formula, symmetry, system, method, remark, highest-frequency Γ mode without LO–TO splitting [1/cm], measured
LaPb2, P6/mmm, -, PBE, without LO-TO splitting, 83, -
C2NbSi, R3m, -, PET-OMat-S (machine-learned potential), without LO-TO splitting, 703, -
BrMoTe4, -, ultrathin sheet, SevenNet-0 (machine-learned potential), without LO-TO splitting, 204, -
AlN4Sc3, Pmmm, -, AM05, without LO-TO splitting, 680, -
α-germanium, -, -, PBE, without LO-TO splitting, 270, highest zone-centre phonon 301 cm⁻¹ (Raman spectroscopy)
CdHgSTe, R3m, at 1.5 GPa, PBEsol+D3, without LO-TO splitting, 298, -
As3GaIn2, Imm2, -, r2SCAN, without LO-TO splitting, 250, -
CaPbSe2, P4/mmm, -, PBE, without LO-TO splitting, 147, -